Calculated properties

We ran DFT (PBEsol) on stannite ZnCu2GeSe4 (biaxially strained by +2.25% in the (110) plane) and found that its strain energy is 7.924 meV per atom and its average in-plane stress (σxx + σyy)/2 (tensile > 0) is 2.628 GPa.

We ran BEEF-vdW on Co3Ga2SnGe [C2/c] (spins ferromagnetic) (remark: doubtful: it includes the strain energy of another functional's geometry) and found that its E_form is -0.08 eV/atom.

We ran rev-vdW-DF2 on monoclinic ordered MoSe0.75Te1.25 [Cm, No. 8] and found that its E_form is -0.40 eV/atom.

When cubic IrCuCoTi [F-43m, No. 216] is calculated with PET-OMat-S (machine-learned potential), the E_form is -0.19 eV/atom.

When rhombohedral Bi2ScKO6 [R3, No. 146] is calculated with SevenNet-0 (machine-learned potential), the lowest zone-centre optic mode frequency (negative when imaginary) is 95.83 cm^-1.

When unstrained TiGe2 (Fddd) is measured, the volume is 15.97 Å³/atom (diffraction). We ran PET-MAD-S 1.6 (machine-learned potential) on C54 TiGe2 (-1.5% uniaxial deformation along [010]) and found that its V/N is 15.7 Å3/atom.

We ran OFR2 on monoclinic Cr5CsSe8 [C2/m, No. 12] (at a pressure of 0.5 GPa) and found that its net magnetization is 1.07 Bohr magnetons per atom.

When orthorhombic Cu7Pt5 [Cmmm, No. 65] (cell parameters taken from Ni5Cu7) is calculated with optB88-vdW, the density of states within about 0.4 eV of the Fermi energy is 0.512 states/eV per atom.

When trigonal Al10WTa [P312, No. 149] is calculated with PET-OMat-S (machine-learned potential), the elastic stiffness c44 is 104.2 GPa, the ν_VRH is 0.183, the polycrystalline longitudinal sound velocity is 6.467 km/s, the polycrystalline transverse sound velocity is 4.027 km/s and the Debye temperature from elastic wave velocities is 526.1 K.

When orthorhombic Ir2Nb3Zr3 [Pmm2, No. 25] is calculated with HSE06 hybrid DFT, the V/N is 18.1 Å3/atom.

We ran HSE06 hybrid DFT on tetragonal Au2CaSi2 [I4/mmm, No. 139] and found that its calculated E_gap is 0.00 eV.

When tetragonal ZrSi5C6 [P-4m2, No. 115] is calculated with PET-MAD-S 1.6 (machine-learned potential) (remark: doubtful: the cell is unstable against strain in DFT), the bulk elastic modulus is 195 GPa.

We ran HSE06 hybrid DFT on rhombohedral ZnNa4As2 [R-3m, No. 166] and found that its E_form is -0.49 eV/atom.

We ran r2SCAN meta-GGA on orthorhombic PtFeTa3 [Cmme, No. 67] and found that its net magnetization is 0.41 Bohr magnetons per atom.

We ran PBEsol+D3(BJ) on tetragonal ordered Mg0.4Cd0.6S [I-4m2, No. 119] and found that its CBM effective mass is 0.19 mₑ.

We ran r2SCAN meta-GGA on monoclinic Cl [C2/m, No. 12] and found that its CBM effective mass is 0.81 mₑ.

We ran SevenNet-l3i5 (machine-learned potential) on tetragonal Nb2Si3C5 [I-4m2, No. 119] (biaxially strained by -2.4% in the (001) plane) and found that its strain energy is 10.74 meV per atom and its average in-plane stress (σxx + σyy)/2 (tensile > 0) is -5.887 GPa.

We ran PET-OMat-S (machine-learned potential) on SiCoGe [Pnma] (-2% uniaxial strain along [010]) and found that its strain energy is 1.916 meV per atom and its stress along the uniaxial loading direction (positive for tension) is -2.013 GPa.

We ran HSE12s+SOC on AlTa2C MAX phase [P6_3/mmc, No. 194] (at a pressure of 15 GPa) and found that its V/N is 13.3 Å3/atom.

When La2Zn5In3 [P-4m2] is calculated with SOGGA (remark: doubtful), the density of states within about 0.2 eV of the Fermi energy is 0.336 states/eV per atom.

When Zr2VGe6 [C222] is calculated with DFT (PBEsol), the bulk elastic modulus is 130 GPa.

When orthorhombic Ni3Pt3Co [Imm2, No. 44] is calculated with HISS, the density of states within about 0.2 eV of the Fermi energy is 0.289 states/eV per atom, the spin polarization near EF is -24.50 % and the maximum spin magnetic moment on a single atom is 2.396 μ_B.

When orthorhombic Ru5V [Cmmm, No. 65] is calculated with MACE-MPA-0 (machine-learned potential) (remark: without LO-TO splitting), the highest optical phonon frequency at Γ is 210 cm^-1.

When monoclinic TiZrK2O6 [Cm, No. 8] (+0.8% uniaxial deformation along [100]) is calculated with HSE06 hybrid DFT (remark: doubtful), the hole effective mass mh* harmonically averaged over directions is 4.745 mₑ.